DFT results

lead palladium oxide (Imma, No. 74) was studied in DFT (r2SCAN), where its cell volume per atom equals 15.2 Å³ per atom. Measurements on it find a volume of 15.05 Å³/atom (diffraction).
Cs3Pt3In5 (P-6m2) was studied in DFT (r2SCAN), where its cell volume per atom equals 44.8 Å³ per atom.
Mn2HF3 (P21/c, No. 14) was studied in DFT (r2SCAN), where its cell volume per atom equals 12.4 Å³ per atom.
Within DFT (r2SCAN), TiNbVO6 (Pc, No. 7) is found to have a cell volume per atom of 10.8 Å³ per atom.
Within r2SCAN+rVV10, Mg3CdZn2Te6 (Cm) is found to have a cell volume per atom of 31.8 Å³ per atom.
Within DFT (r2SCAN), La2Ti4O11 (P63/m) is found to have a cell volume per atom of 11.3 Å³ per atom.
ZrGe2O6 (P42/mnm, No. 136) was studied in DFT (r2SCAN), where its cell volume per atom equals 10.5 Å³ per atom.
Within r2SCAN+U, Cs5CuNi2Al2O10 (P1, No. 1) is found to have a cell volume per atom of 20.9 Å³ per atom.